First-principles data

Task: estimate the r2SCAN+rVV10 result for C13H12F2N2O4 (Pc).
Answer: V/N 9.1 Å3/atom

Task: estimate the r²SCAN result for LaZn10Al2 (Fmmm).
Answer: V/N 16.1 Å3/atom

Q: What does r²SCAN give for Sc3Ru3Sn2Si (P-62m)?
A: The V/N is 17.5 Å3/atom.

Task: estimate the r2SCAN+U result for Ba₃CePu₂O₉ (P-3m1).
Answer: V/N 17.3 Å3/atom

Task: estimate the r²SCAN result for CsCl-type RhIn (Pm-3m).
Answer: V/N 16.4 Å3/atom
Experiment gives it a volume of 16.32 Å³/atom (diffraction).

Task: estimate the r²SCAN result for Ta3WB4 (Pm).
Answer: V/N 11.0 Å3/atom

Q: What does r2SCAN+U give for Ca₂CoTiO₆ (P2₁/c)?
A: The V/N is 10.6 Å3/atom.

Task: estimate the r²SCAN result for ScAu2Al (P63/mmc).
Answer: V/N 18.3 Å3/atom

Q: What does r2SCAN+rVV10 give for La₅Si₂P₂ (Cmce)?
A: The V/N is 26.7 Å3/atom.

Q: What does r2SCAN+rVV10 give for Sr3InAs3 (Pnma)?
A: The V/N is 29.2 Å3/atom.

Task: estimate the r²SCAN result for Ag3Au2Bi2 (C2/m).
Answer: V/N 21.6 Å3/atom

Task: estimate the r²SCAN result for ZrCu2 (P6/mmm).
Answer: V/N 15.1 Å3/atom

Task: estimate the r2SCAN+rVV10 result for ZnAl₄S₇ (Pmn2₁).
Answer: V/N 24.1 Å3/atom

Q: What does r²SCAN give for Sc2Ni3Zn (P63/mmc)?
A: The V/N is 14.1 Å3/atom.

Task: estimate the r²SCAN result for B₄C (P1).
Answer: V/N 7.5 Å3/atom

Task: estimate the r²SCAN result for Ra2In2O5 (Ima2).
Answer: V/N 17.8 Å3/atom